Simulation summary

## RuFeIr<sub>3</sub>, film with its surfaces parallel to the (001) planes, about 10 Å thick (on the ordered crystal's own axes), with Pt for the outermost Ir
PBEsol results
mean nearest-neighbor separation: 2.573 Å
separation of the outermost nuclei along the surface normal: 8.193 Å
shortest interatomic distance between a substituted site and the remainder of the film: 2.617 Å

## Ga4PAs2Sb (space group Pm), neutral Sb vacancy, 32-atom cell
r²SCAN results
theoretical ε(lowest unoccupied) − ε(highest occupied): 0.000 eV

## β-GaSe (space group P63/mmc), Ni substituting for Se, 1 in 16
LDA results
theoretical largest energy gap near the Fermi level: 0.464 eV
theoretical ε(lowest unoccupied) − ε(highest occupied): 0.464 eV
lab value: undoped GaSe (P63/mmc): band gap = 1.94 eV (photoconductivity onset)

## (110) cubic HfIrCoIn surface (space group F-43m, No. 216), 4.5 Å film
LDA results
largest single-site spin moment (m<sub>max</sub>): 0.000 μB

## hexagonal TiPdGe (space group P-6m2, No. 187)
SevenNet-l3i5 (machine-learned potential) results
mean atomic volume: 15.9 A^3/atom
lab value: TiPdGe (P-62m): volume = 15.52 Å³/atom (293 K, diffraction)

## monoclinic Pb<sub>3</sub>TiO<sub>5</sub> (space group P2<sub>1</sub>, No. 4), Ag<sub>Pb</sub> center (site 2 of 3), 16.7% Ag
r²SCAN results
net μ<sub>spin</sub> per cell: 1 μB
largest single-site spin moment (m<sub>max</sub>): 0.433 μB

## cubic TaFe (space group Pm-3m, No. 221), neutral Va<sub>Ta</sub> center, 32-atom cell
PBEsol+DMFT results
highest long-lived on-site d-electron moment in the paramagnetic (PM) phase: 0.908 μB
largest unscreened (instantaneous) d-shell local moment: 1.879 μB

## rhombohedral Cd<sub>3</sub>ZnS<sub>3</sub>Te (space group R3m, No. 160)
Stillinger-Weber (force field) results
remark: without LO-TO splitting
highest-frequency Γ mode without LO–TO splitting: 402 cm⁻¹

## wolframite-type nickel molybdate, Ca<sub>Mo</sub> center, 12.5% Ca
PBEsol+SOC results
remark: not the ground state
net μ<sub>spin</sub> per cell: 11.98 μB
largest single-site spin moment (m<sub>max</sub>): 1.442 μB
largest magnitude of the atomic orbital moment μ<sub>L</sub>: 0.137 μB

## hexagonal Lu<sub>6</sub>IrTe<sub>2</sub> (space group P-62m, No. 189)
PBEsol results
ΔE<sub>f</sub>: -0.82 eV/atom

## tetragonal IrRhCo<sub>2</sub> (space group I-4m2, No. 119), Ni<sub>Rh</sub> center, 1 in 9
MACE-MPA-0 (machine-learned potential) results
substitution energy: 0.09 eV

## triclinic Nb<sub>4</sub>Pt<sub>5</sub>Sn<sub>5</sub> (space group P1, No. 1)
r²SCAN results
lattice constant a: 6.246 Å
b lattice parameter: 7.620 Å
c: 7.620 Å